Simulation summary

[SCAN] CoIn2 in Fm-3m (remark: doubtful: a missing or small moment may come from starting with too little spin, or none): density of states within about 0.2 eV of the Fermi level = 0.792 states/eV per atom, mean Fermi velocity = 5.255 10⁵ m/s
[LDA] AuCu3-type LuGa₃, in the UGa₃ lattice: theoretical band gap = 0.00 eV; vs experimental value: unstrained LuGa3 (Pm-3m): band gap = 0 eV (a metal, no gap)